Calculated properties

Crystal; Space group; Case; Functional; Remark; Result; lab value
InMg2N4P; Pmn2_1; -; DFT-r2SCAN; -; bulk modulus 159 GPa; -
GaB3N2P2; Cm; neutral Ga-on-P antisite (next to 3 B), 32-atom cell, from the pure elements; r2SCAN+SOC; doubtful: it includes the strain energy of another functional's geometry; formation enthalpy 1.35 eV; -
BiFeO6Pb2; C2/m; (010)-oriented surface, 8.5 Å film; r2SCAN+rVV10; "not the ground state; doubtful: it includes the strain energy of another functional's geometry"; surface energy per unit area 0.86 J m⁻²; -
Mg5Ni; P4/mmm; (110) surface, 6.6 Å film; PET-MAD-S 1.6 (machine-learned potential); -; surface energy per unit area 0.95 J m⁻²; -
ordered Zr0.2Ti0.8; I4/m; (100)-oriented surface, 13.1 Å film; optB88-vdW; -; average DOS within approximately ±0.2 eV of the Fermi level 1.522 states/eV per atom; -
Mo2V5; C2/m; (100)-oriented surface, 4.5 Å film; DFT-HSE06; -; vacuum work function 3.63 eV; -
γ-Nb5Si3; -; Hf substitutional on Nb (Hf_Nb) (8-fold site), 5% Hf; DFT-PBEsol; -; average DOS within approximately ±0.4 eV of the Fermi level 0.729 states/eV per atom; -
RhRuTiZn; P4mm; -; DFT-r2SCAN; -; "a-axis lattice constant 3.057 Å; unit-cell parameter c 5.946 Å"; -
Ga2HfZn2; Cmcm; (110)-oriented surface, 7.6 Å film; DFT-PBEsol; -; surface energy per unit area 1.62 J m⁻²; -
Au3InSc4; R-3m; (11-20)-oriented surface, 4.8 Å film; DFT-r2SCAN; -; vacuum work function 3.88 eV; -
InRhY; P-62m; (10-10)-oriented surface, 6.4 Å film; DFT-r2SCAN; doubtful; average DOS within approximately ±0.2 eV of the Fermi level 0.651 states/eV per atom; -
AlNi4U; F-43m; neutral antisite U on the Ni sublattice (U_Ni), 24-atom cell, from the pure elements; AM05; doubtful: it includes the strain energy of another functional's geometry; formation enthalpy 1.85 eV; -
Au8CaNb23; I-4m2; -; DFT-PBEsol; -; average DOS within approximately ±0.4 eV of the Fermi level 1.078 states/eV per atom; -
B2 PdAl; Pm-3m; -; rev-vdW-DF2; doubtful; average DOS within approximately ±0.4 eV of the Fermi level 0.337 states/eV per atom; -
RuCd2C6N6; P-31m; P substituting for N, 1 in 18; DFT-HSE06; -; substitutional energy 2.68 eV; -
O3PdSe; C2/m; sheet, 2 layers; HISS; -; ionization energy 6.92 eV; -
As6Ga5In3P2; P1; Mg substitutional on In (Mg_In) (site 3 of 3), 1 in 6; DFT-r2SCAN; -; "a-axis lattice constant 4.026 Å; length of lattice vector b 9.190 Å; unit-cell parameter c 10.83 Å; ⟨d⟩ from the doped site to its 4 NNs 2.542 Å; change in cell volume per atom -0.651 %"; -
Cu9GeZn2; P4/mmm; -; DFT-HSE06; -; average DOS within approximately ±0.4 eV of the Fermi level 0.215 states/eV per atom; -
Ru2Ta3W; P4/mmm; (101)-oriented surface, 9.0 Å film; HISS; doubtful: it includes the strain energy of another functional's geometry; surface energy per unit area 3.58 J m⁻²; -
Al4Co5Cr; P4/mmm; -; DFT-HSE06; -; magnetic moment 0.38 μB per atom; -
zircon O4ScV; -; -; DFT-PBEsol; -; calculated VBM–CBM gap 2.57 eV; optical gap = 3.49 eV (77 K, lowest band of the luminescence excitation spectrum)
perovskite FeO3Y; -; (001)-oriented surface, 7.7 Å film; DFT-HSE06; doubtful: it includes the strain energy of another functional's geometry; surface energy per unit area 0.55 J m⁻²; -
TaNbAsP; Pc; Ti substituting for Ta (site 1 of 2), 1 in 8; DFT-r2SCAN; doubtful; substitutional energy -0.51 eV; -
Ga4N3P; R3m; -; r2SCAN+SOC; -; average DOS within approximately ±0.2 eV of the Fermi level 0.049 states/eV per atom; -